Simulation summary

Meep, on r2SCAN+rVV10 predicts that hexagonal BaHgSn (space group P6₃/mmc) has a wire grid polarizer contrast ratio at 248 nm of 23.1 dB and a TM transmittance of the wire-grid polarizer at 248 nm of 44 %. r2SCAN+U predicts that triclinic CaO₁₀V₄ (space group P1̄) has a modulus of elasticity in shear of 36 GPa and a Young's modulus of elasticity of 89 GPa. HSE06, on the structure from r2SCAN+U, of the electrons alone, at long wavelengths gives monoclinic Li₄Ni₃O₁₆Sb₂Sn₃ (space group Cm) a HSE06 refractive index of 1.926 and a Δn (HSE06) of 0.024. r2SCAN meta-GGA predicts that the (10-10) surface of D019 WIr3 (space group P63/mmc) has an E_surf of 3.07 J m⁻². Boltzmann equation in r2SCAN+U gives monoclinic Ag₂Ca₄O₇ (space group P2₁/c) a mean relative phonon linewidth at 300 K (BTE, r2SCAN+U) of 21.61 %. r2SCAN+U predicts that RaCu(PO4)F (space group P212121) (remark: the magnetic order is undecided) has a net spin moment of 0.12 μB per atom. DD-RSH-CAM gives triclinic Al₂O₁₂Si₄ (space group P1̄) a calculated bandgap energy of 9.62 eV. Boltzmann equation in r2SCAN+rVV10 predicts that Bi4In2Se9 (space group P-3c1) has an off-diagonal fraction κOD/κL at 300 K (BTE, r2SCAN) of 45.04 %, a highest-to-lowest directional ratio of lattice thermal conductivity κl at 300 K obtained by solving the BTE with r2SCAN force constants of 1.22, a r2SCAN BTE phonon thermal conductivity κph in the direction of poorest heat conduction at 300 K of 0.72 W/mK, a mean fractional phonon linewidth at T = 300 K from r²SCAN Boltzmann transport calculations of 6.56 % and a directionally averaged lattice thermal conductivity κL at 300 K from the r2SCAN phonon BTE of 0.77 W/mK. r2SCAN with independent particles and HSE06's gap, at long wavelengths gives Ba2SrTeO6 (space group R-3) (gap: HSE06, wavelength: 180, thickness: 500) a static refractive index in the independent-particle approximation of 1.87 and a zero-frequency birefringence at the independent-particle level of 0.012. r2SCAN+U predicts that orthorhombic CaMnO₃ (space group Pnma) (remark: without scattering by spins) has a lattice thermal conductivity along the a axis at 300 K from the Boltzmann transport equation with r2SCAN+U of 8.94 W/mK, a lattice thermal conductivity along the b axis at 300 K (BTE, r2SCAN+U) of 8.87 W/mK, a phonon thermal conductivity in the c direction at 300 K from the BTE with r2SCAN+U force constants of 8.48 W/mK, a lattice thermal conductivity along the most conductive direction at 300 K (BTE, r2SCAN+U) of 8.94 W/mK and a r2SCAN+U BTE mean phonon thermal conductivity at 300 K neglecting phonon-isotope scattering of 8.82 W/mK. In the lab, it shows a thermal conductivity of 3.5 W/(m K) (polycrystal, 295 K). r2SCAN meta-GGA gives Ni5Al6 (space group Immm) an electron–phonon coupling constant times mean square phonon energy (r2SCAN, including any spin–orbit correction) of 186 meV² and an ωln of 22.1 meV. r2SCAN meta-GGA predicts that hexagonal RhTc (space group P6̄m2) has a D_calc of 12.04 g/cm³, a formation energy with respect to competing phases of 73 meV/atom, a cohesive energy of 5.98 eV/atom and an electronic DOS g(EF) of 0.86 per eV per atom.